First-principles data

Q: What does PET-OMat-S (machine-learned potential) give for LaY₂Co₄Ga₂ (No. 12)?
A: The cell volume per atom is 18.3 Å³ per atom.

Task: estimate the LAK result for MgTaBi (No. 129).
Answer: cell volume per atom 23.4 Å³ per atom

Task: estimate the r²SCAN result for BaCa₃O₁₂ (No. 5).
Answer: cell volume per atom 13.4 Å³ per atom

In the lab, unstrained YbAsO4 (I41/amd) shows a volume of 12.64 Å³/atom (293 K, diffraction).
Task: estimate the MACE-MPA-0 (machine-learned potential) result for ytterbium arsenate (YbAsO₄) (No. 141) (+3% axial strain in the [001] direction).
Answer: cell volume per atom 14.3 Å³ per atom

Q: What does PBEsol give for NpSi2 (C2/c) (+1.2% uniaxial strain along [010])?
A: The cell volume per atom is 17.8 Å³ per atom.

Task: estimate the PET-OMat-S+D3(BJ) (machine-learned potential) result for InGaAl₃Sb₅ (No. 8).
Answer: cell volume per atom 30.1 Å³ per atom

Q: What does PBEsol give for NaLiBeGeSe₄ (No. 82) (-0.5% axial strain in the [001] direction)?
A: The cell volume per atom is 22.6 Å³ per atom.

Task: estimate the LDA result for CsRbO2 (C2) (C2 order with 62% unlike pairs).
Answer: cell volume per atom 21.8 Å³ per atom

Experiment gives BiNbO4 (P-1) a volume of 13.55 Å³/atom (diffraction).
Q: What does r²SCAN give for bismuth niobate (BiNbO₄) (No. 36)?
A: The cell volume per atom is 13.9 Å³ per atom.

As measured, Lu2Si2O7 (C2/m) at ambient pressure has a volume of 12.51 Å³/atom (293 K, diffraction).
Q: What does r²SCAN+D3(BJ)-ATM give for Lu2Si2O7 (C2/m) (at 3 GPa)?
A: The cell volume per atom is 12.2 Å³ per atom.

Q: What does PBEsol give for ZrPt₆Ag (No. 38)?
A: The cell volume per atom is 15.6 Å³ per atom.

In the lab, LiCoO2 (R-3m) shows a volume of 8.06 Å³/atom (diffraction).
Q: What does r²SCAN give for layered LiCoO2 (R-3m)?
A: The cell volume per atom is 7.9 Å³ per atom.

Q: What does PBEsol give for Au₂Mg₃ (No. 166)?
A: The cell volume per atom is 19.4 Å³ per atom.

Task: estimate the PBEsol result for TiMoRuCo₃ (No. 160).
Answer: cell volume per atom 12.4 Å³ per atom

Task: estimate the rigid-ion Morse (force field) result for SnSiO₄ (No. 91).
Answer: cell volume per atom 22.4 Å³ per atom

Q: What does r²SCAN+D3(BJ) give for VTi2Pt2S10 (P-3m1)?
A: The cell volume per atom is 18.9 Å³ per atom.